When SrPtAuIn (R3m, No. 160) is calculated with DFT-PBEsol, the E_form is -0.61 eV/atom.
When ZrAu₄Ag (C2/m, No. 12) is calculated with LDA (VWN) (remark: doubtful: the cells may differ in a second way, such as a distortion that only some of them made, so their differences needn't come from the stated change), the average DOS within approximately ±0.2 eV of the Fermi level is 0.473 states/eV per atom.
When Zr4S2Se5Te (P3m1) is calculated with LDA (VWN), the average DOS within approximately ±0.4 eV of the Fermi level is 0.210 states/eV per atom.
When iridium monoboride (Cmcm, No. 63) (in the NiB lattice) is calculated with DFT (r2SCAN), the mean nearest-neighbor separation is 1.951 angstrom and the mean distance between the iridium site and the 7 closest atoms is 2.134 angstrom.
When ordered Mg₀.₇₅Zn₀.₂₅O (P3m1, No. 156) ((0001) plane strained biaxially by -0.75%) is calculated with HSE06+BSE, the electron–hole binding energy of the lowest direct excitonic state is 0.666 eV, the lowest bright exciton energy is 3.193 eV and the refractive index n at 589 nm with electron-hole interaction is 1.862.
We ran DFT-PBEsol on HfPdCuGa (F4̄3m, No. 216) and found that its lowest optical-branch frequency at the BZ center (negative for an imaginary mode) is 117.3 cm-1, its electron-phonon coupling strength λ is 0.725 and its electronic mean free path at T = 300 K is 3.354 nm.
When Y2O3 (Pbcn) is calculated with hybrid DFT (HSE06), the calculated lowest direct band-gap energy E_dir is 5.962 eV. In the lab, Y2O3 (cubic bixbyite, Ia-3) shows an optical gap of 5.71 eV (powder, diffuse reflectance).
We ran DFT-PBEsol on SnPbHgO₂Cl₂ (Cm, No. 8) (remark: without LO-TO splitting) and found that its highest optical phonon frequency at Γ is 529 cm-1.